[DFT-HSE06] Ba2Bi2O7 [C2/m, no. 12]: calculated smallest direct gap = 2.841 eV, median energy of the optical transitions = 8.449 eV
[DFT-PBEsol] wurtzite InP [P63mc], +1.5% shear strain between [0001] and [1-100]: calculated smallest direct gap = 0.644 eV; vs measured: InP (P63mc): band gap = 1.42 eV (nanostructure, 300 K, photoluminescence)
[DFT-HSE06] lutetium oxyselenide (Lu2O2Se) [P-3m1, no. 164]: calculated smallest direct gap = 3.077 eV
[DFT-r2SCAN] AlPb2TaO6 [Fm-3m, no. 225]: calculated smallest direct gap = 3.214 eV